InGa2As3 (P63mc) by DFT (LDA) -> volume 24.0 Å³/atom
ZrMnAuIn (P4mm) by DFT (PBE) -> volume 19.2 Å³/atom
magnesium metasilicate (MgSiO3) (Pmn2_1), at 2 GPa by DFT (PBE) -> volume 13.6 Å³/atom [lab value: MgSiO3 (Pbca) at ambient pressure: volume = 10.41 Å³/atom (diffraction)]
A7 antimony, ε_biax = +2% in the (0001) plane by rSCAN -> volume 32.3 Å³/atom [lab value: unstrained Sb (R-3m): volume = 30.14 Å³/atom (diffraction)]
calcium cyanamide (CaCN2) (R-3m) by DFT (PBEsol) -> volume 14.3 Å³/atom [lab value: volume = 14.54 Å³/atom (diffraction)]
trinickel boride (Ni3B) (Pnma), at 3 GPa by DFT (LDA) -> volume 8.8 Å³/atom [lab value: Ni3B (Pnma) at ambient pressure: volume = 9.48 Å³/atom (293 K, diffraction)]
AlVC2 (P3m1) by DFT (PBEsol) -> volume 10.5 Å³/atom
8H-zinc sulfide, ε_biax = -1.5% in the (0001) plane by Stillinger-Weber (force field) -> volume 19.5 Å³/atom [lab value: unstrained ZnS (8-layer polytype, P63mc): volume = 19.71 Å³/atom (diffraction)]
Ag2Ta8O21 (C2/m) by SevenNet-l3i5 (machine-learned potential) -> volume 11.7 Å³/atom
AgCu2Al (F-43m), at 6 GPa by EAM (force field) -> volume 13.8 Å³/atom
zinc telluride (ZnTe), ε_biax = -2% in the (110) plane by bond-order (force field) -> volume 26.9 Å³/atom [lab value: unstrained ZnTe (F-43m): volume = 28.22 Å³/atom (diffraction)]
Pb2Mn2Si2O9 (C2221) by PBE+U -> volume 14.5 Å³/atom
LaLuTa2S8 (Cm) by DFT (PBE) -> volume 24.0 Å³/atom
Ti2N2O (Cmc21), -1.5% uniaxial strain along [100] by DFT (PBE) -> volume 16.7 Å³/atom
HfTa2C3 (P-3m1) by DFT (PBE) -> volume 11.6 Å³/atom
Co2NiMn (I4/mmm) by SevenNet-0 (machine-learned potential) (remark: doubtful: it relaxed to a cell whose proportions differ from the given one's by over 8%) -> volume 11.0 Å³/atom
GaAlNSb (Pmm2) by SevenNet-0 (machine-learned potential) (remark: doubtful: it relaxed to a cell whose proportions differ from the given one's by over 8%) -> volume 18.8 Å³/atom
Mg2ZnO3 (P-3m1), ε_biax = -1.2% in the (0001) plane by r²SCAN+D4 -> volume 9.2 Å³/atom
BaRhFeO4 (Pmmn) by PBE+U -> volume 14.5 Å³/atom
antiperovskite La3InC by DFT (PBEsol) -> volume 27.6 Å³/atom
In4TeSe2S (Fmm2), ε_biax = -1.5% in the (001) plane by DFT (LDA) -> volume 25.6 Å³/atom
hafnium oxide (HfO2) (Pca2_1), under uniaxial strain of -0.8% in the [010] direction by rev-vdW-DF2 -> volume 10.9 Å³/atom [lab value: unstrained HfO2 (P21/c): volume = 11.53 Å³/atom (diffraction)]
Ca6As2Cl3Br3 (P-4m2) by DFT (PBEsol) -> volume 27.6 Å³/atom
Ti3Se4Te2 (P-3m1) by PBE+D3(BJ) -> volume 21.8 Å³/atom